PbGeC14 [Imm2, #44]
functional: PET-MAD-S 1.6 (machine-learned potential)
mean atomic volume: 8.0 Å³/atom

tetragonal NaTaO3 [P4/mbm]
functional: GGA-PBE
mean atomic volume: 12.3 Å³/atom
lab value: NaTaO3 (Pnma): volume = 11.74 Å³/atom (diffraction)

alpha-GaN, +3% (11-20) biaxial strain
functional: GGA-PBEsol
remark: doubtful
ε_zz (z normal to the (11-20) plane): -1.685 %

AlB7N8 [P-6m2, #187], at p = 2 GPa
functional: PBE+D3
mean atomic volume: 9.5 Å³/atom

GaAl [R-3m, #166], -1% (0001) biaxial strain
functional: GGA-PBEsol
remark: doubtful: the k-mesh, or the interpolation on it, may be too coarse; without LO-TO splitting
ω_max(Γ): 255 1/cm

LiTaO3 [P4/mbm, #127]
functional: GGA-PBE
computed lowest direct bandgap: 2.741 eV
lab value: LiTaO3 (R3c): smallest direct gap = 4.9 eV (298 K)

Hf3MoN4 [Pmn21, #31], uniaxially strained by +1.6% along [001]
functional: LDA
mean atomic volume: 11.1 Å³/atom

Mo2HfCN2 [I4/mmm, #139]
functional: SevenNet-l3i5 (machine-learned potential)
mean atomic volume: 11.1 Å³/atom

BaSrTi2O6 [Fm-3m], -0.8% uniaxial strain along [001]
functional: GGA-PBE
mean atomic volume: 12.6 Å³/atom

C11b Cr2Al [I4/mmm, #139], uniaxially strained by +2% along [110]
functional: GGA-PBE
remark: without LO-TO splitting
ω_max(Γ): 380 1/cm

NaCl-type InTe, +0.5% (001) biaxial strain
functional: r²SCAN
lowest optical-branch frequency at the BZ center (negative for an imaginary mode): 75.43 1/cm

CuNi2O3 [P-3m1, #164]
functional: LDA
remark: doubtful: it includes the strain energy of another functional's geometry
formation enthalpy: -0.75 eV per atom

GeZrO3 [I4/m, #87], at p = 1 GPa
functional: rev-vdW-DF2
electron effective mass: 0.44 mₑ

GaIn2BN4 [Pm, #6]
functional: GGA-PBE
mean atomic volume: 12.4 Å³/atom

Ni3Fe [R-3m, #166]
functional: vdW-DF
magnetic moment: 1.07 μ_B/atom
lab value: Ni3Fe (Cu3Au type, Pm-3m): saturation moment per atom = 1.2 μB (0 K, ordered state)

Mo2S3Se [P21/m, #11], -2.4% (001) biaxial strain
functional: rev-vdW-DF2
E_strained − E_unstrained: 18.43 meV/atom
mean biaxial stress (tension positive): -6.680 GPa

ScB7N8 [P-6m2, #187]
functional: PBE+D3(BJ)
mean density of states in a window of roughly ±0.4 eV centred on E_F: 0.091 states/eV per atom

AgAlO2 [Pna21], +2.4% biaxial strain in the (010) plane
functional: GGA-PBEsol
E_strained − E_unstrained: 6.042 meV/atom
mean biaxial stress (tension positive): 3.356 GPa

Cu2NiSn [Cmcm, #63], +0.5% (001) biaxial strain
functional: LDA
mean atomic volume: 13.0 Å³/atom
lab value: unstrained Cu2NiSn (Fm-3m): volume = 13.26 Å³/atom (diffraction)

CdHgTe2 [P4/mmm, #123]
functional: TPSS
mean density of states in a window of roughly ±0.4 eV centred on E_F: 0.397 states/eV per atom

rutile SnO2
functional: GGA-PBE
ΔE relative to R32: -364.8 meV/atom

Zn4SSe2Te [P3m1, #156]
functional: GGA-PBE
crystal density: 4.973 g/cc
avg. NN distance r_NN: 2.463 Å
cell parameter a: 4.082 Å
c lattice constant: 13.40 Å
average of the 4 shortest interatomic distances from the Zn site: 2.507 Å

In6GaAlN8 [Pm, #6], at p = 9 GPa
functional: HSE06@PBE
computed energy gap: 1.14 eV

WSnSe4, 2D form
functional: PW91
computed energy gap: 0.00 eV

InNbCS [R3m]
functional: PET-OMat-S (machine-learned potential)
bulk elastic modulus: 58 GPa

PbSiO3 [Pm-3m, #221], in the unit cell of PbGeO3
functional: GGA-PBEsol
computed lowest direct bandgap: 2.209 eV

Cs2RbInF6 [Fm-3m, #225]
functional: GGA-PBEsol
mean atomic volume: 20.9 Å³/atom

MnAsP4 [Pna21, #33]
functional: GGA-PBE
mean atomic volume: 15.9 Å³/atom

Fe7Pt8Ni [Cmmm, #65]
functional: GGA-PBE
magnetic moment: 1.48 μ_B/atom

Sr2RuBiO6 [P4/mmm, #123]
functional: MACE-MPA-0 (machine-learned potential)
mean atomic volume: 14.8 Å³/atom

MgMn6Sn6 [P6/mmm], spins ferromagnetic
functional: r²SCAN
magnetic moment: 1.56 μ_B/atom

Bi4Ti3O12 [I4/mmm], started as I4/mmm
functional: HSE
computed lowest direct bandgap: 3.449 eV